DFT results

Compound; Symmetry; System; expt.; Theory; Volume per atom [A^3/atom]
wurtzite cadmium selenide; P6₃mc, hexagonal; (101̄0) plane strained biaxially by -2%; unstrained CdSe (P63mc): volume 28.05 Å³/atom (diffraction); mBEEF; 29